Calculated properties

ZrPtS₄ (P2/m), +1% uniaxial strain along [001] / PBE+D3(BJ) / mean atomic volume 19.8 Å3/atom
VN (P63/mmc), -3% biaxial strain in the (0001) plane, other dimensions held / GFN1-xTB (tight binding) / ΔE vs. the undeformed cell 8.218 meV/atom / mean in-plane normal stress in the tension-positive convention -8.406 GPa
ZrS₂ (zirconium disulphide) (P3̄m1), -1.5% biaxial strain in the (0001) plane, other dimensions held / PBE+D3(BJ) / CBM effective mass 0.49 mₑ
KNaH2 (P4/mmm), +3% shear strain between [110] and [001] / HSE06@PBE / computed min. direct gap 3.728 eV
Fe₄S₂TeSe (P6̄m2) / AM05 / electronic density of states near the Fermi level (within about 0.2 eV) 0.994 states/eV per atom
AgInSn₂ (P6̄m2), -2% uniaxial strain along [11-20] / PET-OMat-S (machine-learned potential) / ΔE vs. the undeformed cell -0.334 meV/atom / uniaxial tensile stress (negative in compression) 0.241 GPa
ScAu2 (I4/mmm) / revPBE / computed E_g 0.00 eV
Sn₅ZnO₆ (Pmm2), -2% uniaxial strain along [010] / PET-OMat-S+D3(BJ) (machine-learned potential) / mean atomic volume 17.1 Å3/atom
Sc₄InN₅ (R3̄m) / PET-OMAD-S (machine-learned potential) / mean atomic volume 11.4 Å3/atom
Ag5CuSn2 (Pm), +1% uniaxial strain along [100], other dimensions held / DFT (PBEsol) / mean distance to the closest neighbouring atom 2.860 Å / shortest bond length from Sn to its first coordination sphere 2.839 Å / d_max from Sn to its first coordination shell 3.015 Å
Ti₂V₂CN (C2/m), +1% biaxial strain in the (001) plane, other dimensions held / r2SCAN meta-GGA / electronic density of states near the Fermi level (within about 0.4 eV) 0.619 states/eV per atom / ΔE vs. the undeformed cell 3.839 meV/atom / mean in-plane normal stress in the tension-positive convention 5.320 GPa
BaAg₂Se₂ (I4/mmm) / PET-OMat-S (machine-learned potential) / E_form -0.86 eV per atom
GeSnBr₄ (P4/nmm) / DFT-LDA (remark: doubtful: it includes the strain energy of another functional's geometry) / E_form -0.73 eV per atom
cubic perovskite PbSnO3 (Pm-3m) / HSE06@PBE / computed min. direct gap 4.149 eV [measured: PbSnO3 (Fd-3m): band gap = 2.8 eV (powder, UV-vis diffuse reflectance)]
tetragonal BaTiO3 (P4mm), on the lattice of PbTiO3 / DFT (PBEsol) / computed min. direct gap 2.508 eV [measured: unstrained BaTiO3 (P4mm): smallest direct gap = 3.05 eV (298 K, optical absorption)]
Al₂NP (P3m1), +2% biaxial strain in the (0001) plane, other dimensions held / AM05 / ΔE vs. the undeformed cell 9.330 meV/atom / mean in-plane normal stress in the tension-positive convention 4.874 GPa